According to r²SCAN, orthorhombic YMg2 (Cmcm) has a ΔHf of -0.1 eV per atom. In the lab, YMg2 (P63/mmc) shows a formation enthalpy of -42.61 kJ/mol (calorimetry).